Calculated properties

| Formula | Symmetry | Case | experiment | Functional | Remark | Volume [Å³/atom] |
|---|---|---|---|---|---|---|
| BaSrCd$_{4}$As$_{4}$ | C2/m | - | - | GGA-PBE | - | 27 |
| ordered Sc$_{0.75}$In$_{0.25}$N | Pm$\bar{3}$m | - | - | PET-OMAD-S (machine-learned potential) | - | 12 |
| zinc oxide (ZnO) | F$\bar{4}$3m | - | ZnO (P63mc): volume 11.80 Å³/atom (diffraction) | r²SCAN+rVV10 | - | 12 |
| PtCu$_{3}$ | Pmmm | - | - | GGA-PBEsol | - | 12 |
| lithium zirconium nitride (Li$_{2}$ZrN$_{2}$) | P$\bar{3}$m1 | - | - | GGA-PBEsol | - | 10 |
| AlB2-type yttrium diboride | - | - | volume 11.98 Å³/atom (diffraction) | BLYP | - | 12 |
| InAl$_{2}$NAs$_{2}$ | I$\bar{4}$m2 | - | - | GGA-PBEsol | - | 19 |
| NiAs-type SnCu | P6$_{3}$/mmc | +2.4% biaxial strain parallel to (0001) | unstrained SnCu (P63/mmc): volume 19.33 Å³/atom (diffraction) | GGA-PBE | - | 21 |
| CdZn$_{2}$SSe$_{2}$ | I$\bar{4}$m2 | - | - | optB88-vdW | - | 24 |
| InGaAlP$_{3}$ | Imm2 | - | - | GGA-PBEsol | - | 22 |
| NaPF6 | Fm-3m | +3% biaxial strain in the (001) plane | unstrained NaPF6 (Fm-3m): volume 13.79 Å³/atom (diffraction) | r2SCAN meta-GGA | doubtful | 15 |
| CuAl | Pm$\bar{3}$m | - | CuAl (C2/m): volume 14.03 Å³/atom (diffraction) | EAM (force field) | - | 14 |
| AuLi | P6$_{3}$/mmc | - | - | RPBE | - | 19 |
| ordered Sc$_{0.5}$In$_{0.5}$N | R3m | +0.8% biaxial strain parallel to (0001) | - | MACE-MPA-0+D3(BJ) (machine-learned potential) | - | 15 |
| ordered AlSb$_{0.75}$P$_{0.25}$ | P$\bar{4}$3m | - | - | GGA-PBE | - | 28 |
| ordered Cs$_{0.75}$Rb$_{0.25}$H | Pm$\bar{3}$m | - | - | r2SCAN meta-GGA | - | 31 |
| 2H-tin disulfide | - | -0.75% biaxial strain parallel to (0001) | - | DFT-LDA | - | 22 |
| Ti$_{3}$SiCN$_{3}$ | P4mm | - | - | r2SCAN meta-GGA | - | 9 |
| L10 AgPd | - | - | - | GGA-PBE | - | 16 |
| D022 tantalum trialuminide | - | - | volume 15.75 Å³/atom (293 K, diffraction) | r2SCAN meta-GGA | - | 16 |
| Mg$_{2}$Cd | Cmcm | - | - | GGA-PBE | - | 22 |
| K$_{3}$AgBr$_{4}$ | Pm$\bar{3}$m | - | - | PET-OMAD-S (machine-learned potential) | - | 31 |
| ZrTi$_{2}$N$_{3}$ | I4/mmm | - | - | optB88-vdW | - | 11 |
| magnesium silicide (Mg$_{2}$Si) | Fm$\bar{3}$m | +1% axial strain in the [111] direction | unstrained Mg2Si (Fm-3m): volume 21.22 Å³/atom (diffraction) | PET-OMAD-S (machine-learned potential) | - | 21 |